DFT results

Task: estimate the r2SCAN result for Nb4C3As in P63/mmc.
Answer: average Bader charge of Nb 1.66 e, average Bader charge of C -1.85 e and average Bader charge of As -1.08 e

Task: estimate the r2SCAN result for Ga3Fe2 in P-3m1, trigonal.
Answer: electronic density of states at the Fermi level N(EF) 0.30 per eV per atom

Task: estimate the r²SCAN+U result for CoMn2Fe3(PO4)6 in P1.
Answer: saturation magnetisation μ_0M_s 0.027 T

Q: What does r2SCAN give for Al6RuFe5 in P2/m, monoclinic?
A: The occupation n_3d per Fe atom is 7.0, the centroid of the occupied Fe 3d PDOS (EF = 0) is -2.15 eV, the occupation n_4d per Ru atom is 7.7, the centroid of the occupied Ru 4d PDOS (EF = 0) is -2.71 eV, the occupation n_3p per Al atom is 2.3 and the centroid of the occupied Al 3p PDOS (EF = 0) is -4.09 eV.

Q: What does r²SCAN+rVV10 give for C25H35NO4 in P1?
A: The electric field gradient Vzz at N is -8.57 ×10²¹ V/m², the electric field gradient asymmetry η at the nitrogen nucleus is 0.05, the magnitude of the N quadrupole coupling constant is 4.24 MHz and the position of the highest-frequency peak in the nitrogen NQR spectrum is 3.23 MHz.

Task: estimate the r²SCAN+rVV10 result for Ca3Bi5 in I-4m2.
Answer: Im ε_inter at ħω = 3 eV 9.5 and Im ε_inter at ħω = 5 eV 5.4

Q: What does r2SCAN give for Ru2Y2Si2C in C2/m, monoclinic?
A: The average Bader charge of Y is 1.73 e, the average Bader charge of Ru is -0.82 e, the average Bader charge of Si is -0.29 e and the average Bader charge of C is -1.24 e.

Task: estimate the r2SCAN result for Mg2GeSiN4 in Pmn21, orthorhombic.
Answer: magnitude of the Ge quadrupole coupling constant 17.2 MHz, position of the highest-frequency peak in the germanium NQR spectrum 2.76 MHz, electric field gradient Vzz at Si -0.99 ×10²¹ V/m² and electric field gradient asymmetry η at the silicon nucleus 0.83

Q: What does r2SCAN give for Ga2PdRu in P4/mmm, tetragonal?
A: The theoretical energy band gap is 0.00 eV.

Task: estimate the r2SCAN result for AlPdNiSc in F-43m, cubic (remark: metallic, and in good metals electrons carry most of the heat).
Answer: ratio of bulk to shear moduli (K/G) 2.80, longitudinal sound velocity 5.63 km s⁻¹, sound velocity vT (shear mode) 2.77 km s⁻¹, Debye velocity 3.11 km s⁻¹, Debye temp. 377 K and minimum lattice thermal conductivity 1.0 W m-1 K-1

Task: estimate the r2SCAN result for MgAg7In2Sn2 in I4/mmm.
Answer: spectral reflectance R(λ) at 450 nm 78 %, spectral reflectance R(λ) at 550 nm 77 %, spectral reflectance R(λ) at 633 nm 81 % and spectral reflectance R(λ) at 650 nm 81 %

Task: estimate the r2SCAN result for Ga5CuNi6 in Cmmm, orthorhombic.
Answer: formation energy per atom -0.33 eV per atom

Task: estimate the r2SCAN result for AcCsO2 in R-3m, rhombohedral.
Answer: electric field gradient Vzz at Cs -16.1 ×10²¹ V/m², electric field gradient asymmetry η at the cesium nucleus 0.00, magnitude of the Cs quadrupole coupling constant 1.34 MHz, position of the highest-frequency peak in the cesium NQR spectrum 0.286 MHz, electric field gradient Vzz at Ac 46.7 ×10²¹ V/m² and electric field gradient asymmetry η at the actinium nucleus 0.00

Q: What does r²SCAN + SOC give for ordered Na1.5Li0.5Te in P-4m2, tetragonal?
A: The electronic band gap at the r2SCAN+SOC level is 2.66 eV.

Task: estimate the r²SCAN+U result for CrSnF4 in I41md.
Answer: occupation n_3d per Cr atom 4.3, band center ε_3d − E_VBM of occupied Cr states -1.63 eV, occupation n_5s per Sn atom 1.8, band center ε_5s − E_VBM of occupied Sn states -5.05 eV, occupation n_5p per Sn atom 0.7 and band center ε_5p − E_VBM of occupied Sn states -6.38 eV

Q: What does r2SCAN give for CaGe7N10 in Pc, monoclinic?
A: The effective electron mass m*e (∥ [101]) is 0.28 mₑ, the me* at 20° from [10−1] is 0.30 mₑ and the me* along b is 0.32 mₑ.

Task: estimate the HSE06 result for CuLaO3 in Ama2, orthorhombic.
Answer: theoretical smallest direct band-gap energy Eg,dir 2.67 eV and theoretical energy gap including spin-orbit interaction 2.41 eV

Task: estimate the r2SCAN result for InAu5Sc6 in Immm, orthorhombic.
Answer: average Bader charge of Sc 1.62 e, average Bader charge of Au -1.77 e and average Bader charge of In -0.85 e

Q: What does r2SCAN give for Zn2Ni in Cmcm, orthorhombic?
A: The 44 component of the elastic stiffness tensor in Voigt notation is 64.9 GPa, the 55 component of the elastic stiffness tensor in Voigt notation is 105 GPa and the 66 component of the elastic stiffness tensor in Voigt notation is 97.5 GPa.

Task: estimate the r²SCAN+rVV10 result for Eu3As2S8 in R-3c, rhombohedral.
Answer: theoretical smallest direct band-gap energy Eg,dir 0.29 eV

Task: estimate the r2SCAN result for NbTa11 in Cmmm, orthorhombic.
Answer: occupation n_5d per Ta atom 4.0, centroid of the occupied Ta 5d PDOS (EF = 0) -1.71 eV, occupation n_4d per Nb atom 4.4 and centroid of the occupied Nb 4d PDOS (EF = 0) -1.69 eV

Q: What does r²SCAN shifted to the HSE06 gap give for BiAlPt2Zr2 in I-42d, tetragonal?
A: The static refractive index n(0) is 4.10, the clamped-ion dielectric permittivity ε(∞) is 16.8, the index of refraction at 589 nm is 5.63, the optical birefringence (λ → ∞) is 0.017, the 589 nm birefringence is 0.404 and the direct absorption onset at α = 1 μm⁻¹ is 1.55 eV.

Q: What does r2SCAN give for Ga2InCo in Cmcm, orthorhombic?
A: The N_3d(EF) of Co in states/(eV·Co atom) is 0.68, the N_5s(EF) of In in states/(eV·In atom) is 0.056, the N_5p(EF) of In in states/(eV·In atom) is 0.13, the N_4s(EF) of Ga in states/(eV·Ga atom) is 0.030 and the N_4p(EF) of Ga in states/(eV·Ga atom) is 0.24.

Q: What does r2SCAN give for MgAl2B28 in P1?
A: The band gap pressure coefficient is -1.3 meV/GPa, the theoretical volume deformation potential of the band gap aV is 0.25 eV, the theoretical direct-gap volume deformation potential aV is -0.66 eV and the bulk modulus is 194 GPa.

Task: estimate the HSE06 result for RbCsSe3 in Cmc21, orthorhombic.
Answer: theoretical smallest direct band-gap energy Eg,dir 1.79 eV and theoretical energy gap including spin-orbit interaction 1.69 eV

Q: What does r2SCAN give for Pd6WV in P-6m2, hexagonal?
A: The formation energy per atom is -0.14 eV per atom.

Task: estimate the HSE06 result for Nowotny–Juza ZnLiN.
Answer: theoretical energy band gap 1.90 eV
In the lab, it shows a band gap of 1.91 eV (at an unstated temperature).

Q: What does r2SCAN give for NpNa2S3 in C2/m, monoclinic?
A: The maximum sphere-projected spin moment is 2.94 μ_B.

Q: What does r2SCAN give for the 121Sb Mössbauer parameters of Pd2La2SbP in P-6m2, hexagonal?
A: The Sb Mössbauer isomer shift with respect to InSb is 2.17 mm/s, the eQV_zz(Sb) is 2.07 mm/s, the electric field gradient Vzz at Sb is -4.71 ×10²¹ V/m² and the electric field gradient asymmetry η at the antimony nucleus is 0.00.

Q: What does r2SCAN give for RhCu2Se4 in P2/m, monoclinic?
A: The volume-normalised absorption cross-section of a small spherical particle in water over 400–700 nm is 14 μm²/μm³ and the volume-normalised absorption cross-section of a small spherical particle in water over 700–1350 nm is 7.0 μm²/μm³.

Q: What does r2SCAN give for ZnFe5Nb4 in P4/mmm, tetragonal?
A: The maximum sphere-projected spin moment is 2.00 μ_B.

Task: estimate the r2SCAN result for MgK2Cl3F in Immm, orthorhombic.
Answer: m*_DOS (electrons) 0.43 mₑ, NC (300 K) 7.2e+18 per cm³, spacing of the two lowest CBs 1.16 eV, hole effective mass 2.2 mₑ, valence band DOS mass 3.0 mₑ and effective density of states in the valence band at 300 K 1.3e+20 per cm³